HSEsol predicts that La2Rh3Ge [R-3m] (under biaxial strain of -4.5% in the (0001) plane) has a volume per atom of 17.3 A^3/atom.

PBEsol predicts that LaFeGe3 [I4mm] has a volume per atom of 18.3 A^3/atom. In experiments on it, the volume is 19.01 Å³/atom (295 K, diffraction).

LDA predicts that SrIrAs [P63/mmc] has a volume per atom of 22.1 A^3/atom.

PET-OMat-S (machine-learned potential) gives ScTiNi2 [P4/mmm] a volume per atom of 14.8 A^3/atom.

PBEsol predicts that Ti2Zn2Sn [Cmmm] has a volume per atom of 16.2 A^3/atom.

rev-vdW-DF2 gives Pt2AgAu [P2/m] (under biaxial strain of +2% in the (001) plane) a volume per atom of 16.5 A^3/atom.

PBEsol gives Ag2ZnSiO4 [Pc] (-0.5% [001] uniaxial strain) a volume per atom of 12.8 A^3/atom. In the lab, unstrained Ag2ZnSiO4 (Pc) shows a volume of 12.98 Å³/atom (diffraction).

OFR2 predicts that BeGa2SiN4 [I-42m] has a volume per atom of 9.9 A^3/atom.

r²SCAN gives Li2NiO2 [Immm] a volume per atom of 9.2 A^3/atom. In experiments on it, the volume is 9.39 Å³/atom (diffraction).

PET-OMat-S (machine-learned potential) gives ZrTiZnN [P2/m] a volume per atom of 14.9 A^3/atom.

PBEsol predicts that lanthanum diarsenide (LaAs2) [P21/c] has a volume per atom of 24.2 A^3/atom. Experiment gives LaAs2 (Cc) a volume of 24.90 Å³/atom (295 K, diffraction).

PBEsol gives Ni3AgN [Pm-3m] (under biaxial strain of +1.5% in the (001) plane) a volume per atom of 10.9 A^3/atom.

r²SCAN+rVV10 predicts that CdSnO3 [R-3c] has a volume per atom of 12.2 A^3/atom.

optPBE-vdW gives SrMg2In3Pd2 [Cm] a volume per atom of 23.6 A^3/atom.

HSEsol gives LuTaO4 [Cmc21] a volume per atom of 12.8 A^3/atom. In the lab, LuTaO4 (P2/c) shows a volume of 11.92 Å³/atom (diffraction).

r²SCAN+D3(BJ)-ATM predicts that Sr2AlAsO6 [Fm-3m] (+1% [111] uniaxial strain) has a volume per atom of 10.7 A^3/atom.